DFT results

When intermetallic La$_{2}$Co$_{2}$Ga in R$\bar{3}$m, #166 is calculated with HSE06, the density of states N(E) averaged over approximately E$_{F}$ ± 0.2 eV is 0.886 states/eV per atom.

We ran PBEsol on Mg$_{2}$As$_{2}$O$_{7}$ in P$\bar{1}$, #2 (on the lattice of Mg2V2O7) and found that its m$_{e}$* is 0.42 m0.

When InGaN2 in R3m is calculated with GFN1-xTB (tight binding), the average volume per atom is 14.9 Å^3/atom.

When Hg2GeTe4 in I-4 is calculated with HSE06, the a-axis lattice constant is 6.159 Å, the unit cell dimension c is 12.35 Å, the mass density is 6.977 g cm⁻³, the mean nearest-neighbour distance is 2.677 Å, the shortest bond length from Te to its first coordination sphere is 2.606 Å and the distance from Te to its farthest first-shell neighbor is 2.866 Å.

We ran HSE06 on cadmium manganese silicide (CdMnSi) in P4/nmm, #129 (remark: not the ground state) and found that its bulk modulus B is 64 GPa.

When intermetallic Ba$_{2}$Li$_{6}$In in P$\bar{3}$m1, #164 (+3% uniaxial strain along [0001], other dimensions held) is calculated with PBEsol (remark: doubtful: the k-mesh, or the interpolation on it, may be too coarse), the density of states N(E) averaged over approximately E$_{F}$ ± 0.2 eV is 0.577 states/eV per atom, the E(ε) − E(0) is 1.319 meV per atom and the uniaxial stress (+ tensile, − compressive) is 0.632 GPa.

We ran PBEsol on rubidium strontium tin sulfide (Rb$_{2}$SrSn$_{2}$S$_{4}$) in C2/m, #12 (-1% biaxial strain in the (001) plane) and found that its m$_{e}$* is 0.38 m0.

When UIrSi in Pnma (+1.5% biaxial strain in the (001) plane) is calculated with LDA, the density of states N(E) averaged over approximately E$_{F}$ ± 0.4 eV is 1.861 states/eV per atom, the spin polarisation in the vicinity of the Fermi level is 37.19 % and the largest atomic spin magnetic moment is 0.910 Bohr magnetons.

We ran PBEsol on MgZn5O6 in C222 (-0.8% biaxial strain in the (010) plane) and found that its directional harmonic mean hole mass ⟨1/m$_{h}$*⟩⁻¹ is 0.543 m0, its E(ε) − E(0) is 0.588 meV per atom and its mean in-plane stress σ$_{∥}$ (positive = tensile) is -0.805 GPa.

We ran r2SCAN on YSc$_{3}$BN$_{5}$ in Imm2, #44 and found that its m$_{e}$* is 1.99 m0.

We ran r2SCAN on ordered Sn$_{0.5}$Ge$_{0.25}$Si$_{0.25}$ in R$\bar{3}$m, #166 and found that its a-axis lattice constant is 4.282 Å, its unit cell dimension c is 42.38 Å, its mass density is 5.007 g cm⁻³, its mean nearest-neighbour distance is 2.607 Å, its shortest bond length from Sn to its first coordination sphere is 2.616 Å and its distance from Sn to its farthest first-shell neighbor is 2.735 Å.

We ran HSE06 on BaAgCrTe3 in P21/m (spins ferromagnetic) and found that its total magnetic moment per atom is 0.50 μB per atom.

When 3R-MoSe2 in R3m (+2% uniaxial strain along [0001]) is calculated with HLE17, the directional harmonic mean hole mass ⟨1/m$_{h}$*⟩⁻¹ is 1.211 m0. As measured, MoSe2 (phase not stated) has a hole mass of 0.75 m_e (monolayer, spin-resolved, heavier of two spin-split valence bands).

When intermetallic La$_{3}$Li$_{3}$Bi$_{4}$ in I$\bar{4}$3d, #220 is calculated with r2SCAN, the average volume per atom is 26.9 Å^3/atom.

We ran WC on barium iridium oxide (Ba$_{2}$IrO$_{4}$) in I4/mmm, #139 and found that its calculated E$_{g}$ is 0.00 eV. Measurements on Ba2IrO4 (I4/mmm) find a band gap of 0.11 eV (film, 295 K, optical absorption edge).

We ran rVV10 on C10H6Ga2F4N4 in C2/m (+3% uniaxial strain along [001]) and found that its E(ε) − E(0) is 0.206 meV per atom and its uniaxial stress (+ tensile, − compressive) is 0.192 GPa.

We ran LC-ωPBE on lead vanadium sulfide (PbVS$_{3}$) in Cmc2$_{1}$, #36 (spins alternating (100) planes) (remark: doubtful: it includes the strain energy of another functional's geometry) and found that its relative energy vs. FM start is -17.24 meV per V atom.

When SnPo in F$\bar{4}$3m, #216 is calculated with HSE06, the formation energy from the elements is 0.10 eV per atom.

When hafnium tantalum carbide (Hf$_{4}$TaC$_{5}$) in I4/m, #87 is calculated with HISS, the calculated E$_{g}$ is 0.00 eV.

We ran HSE06 on GdPd3B in Pm-3m and found that its average volume per atom is 16.0 Å^3/atom. As measured, it has a volume of 14.25 Å³/atom (diffraction).

We ran r²SCAN+D3(BJ) on C$_{8}$H$_{6}$O$_{2}$ in P2$_{1}$/c, #14 (remark: doubtful: the cell may not be fully relaxed) and found that its bulk modulus B is 9 GPa.

When barium strontium thallium oxide (BaSrTl$_{4}$O$_{4}$) in P2/m, #10 is calculated with rVV10, the calculated E$_{g}$ is 1.37 eV.

When rubidium iron selenide (RbFeSe$_{2}$) in C2/c, #15 is calculated with PBEsol, the calculated E$_{g}$ is 0.31 eV.

We ran MS2 on Li2MnSiSe4 in I-42m and found that its total magnetic moment per atom is 0.62 μB per atom.